Calculated properties

| Formula | Space group | Case | Theory | Remark | Result | experimental value |
|---|---|---|---|---|---|---|
| HfNi2B2(100) surface | No. 139 | 8.5 Å slab | DFT-HSE06 | - | work function 4.30 eV | - |
| CaPdGa2Ge | I4mm | - | MACE-MPA-0 (machine-learned potential) | - | elastic modulus C44 25.09 GPa; ν (Hill average) 0.342; speed of sound (longitudinal, polycrystalline) 3.760 km s⁻¹; polycrystalline shear wave velocity 1.842 km s⁻¹; Debye temperature from elastic wave velocities 227.6 K | - |
| Cr6N2AsP | No. 121 | - | DFT (LDA) | doubtful: it includes the strain energy of another functional's geometry | E_f -0.58 eV per atom | - |
| IrO2 | P42/mnm | Be substituting for Ir, 1 in 8 | DFT-r2SCAN | - | a 4.456 Å; lattice constant c 3.101 Å; average bond length at the dopant site (6 nearest neighbors) 1.890 Å; relative change in volume per atom -3.311 % | - |
| KNaZnO2 | C2/c | (001) surface, 8.9 Å film | DFT-HSE06 | - | calculated direct gap E_g,dir 2.998 eV | - |
| Fr2NaFeCl6(110) surface | No. 225 | 11.0 Å slab | optPBE-vdW | - | electron affinity (EA) 5.97 eV | - |
| MgZrPtPd | No. 216 | neutral platinum-on-zirconium antisite defect, 32-atom supercell | HISS | - | near-Fermi-level density of states (DOS, window half-width ≈ 0.4 eV) 0.443 states/eV per atom | - |
| ordered Sn0.25Ge0.6875Si0.0625 | No. 156 | neutral vacancy on the germanium sublattice (site 6 of 11), 48-atom supercell, referenced to the pure elements | BEEF-vdW | doubtful: it includes the strain energy of another functional's geometry | E_form 1.75 eV | - |
| Mn3Ge2 | No. 166 | - | DFT-PBEsol | - | E_f -0.14 eV per atom | - |
| MgIrCoAl | No. 216 | cobalt-site zinc, 1 of 8 replaced | optB86b-vdW | - | near-Fermi-level density of states (DOS, window half-width ≈ 0.4 eV) 0.534 states/eV per atom; electron spin polarization in an energy window around E_F -7.70 %; M_tot per cell 0.560 Bohr magnetons; largest local spin magnetic moment μ_spin 0.573 Bohr magnetons | - |
| ErPd2Si2 | I4/mmm | - | PBEsol+SOC | - | net spin moment 0.48 μB/atom | saturation moment per atom 1.52 μB (single crystal, in a saturating field, along c, 1.8 K, vibrating-sample magnetometry at 120 kOe along the easy c axis) |
| VNi2Si3 | R3m | Ge substituting for Si (site 2 of 3), 1 in 12 | DFT (LDA) | - | near-Fermi-level density of states (DOS, window half-width ≈ 0.4 eV) 0.524 states/eV per atom | - |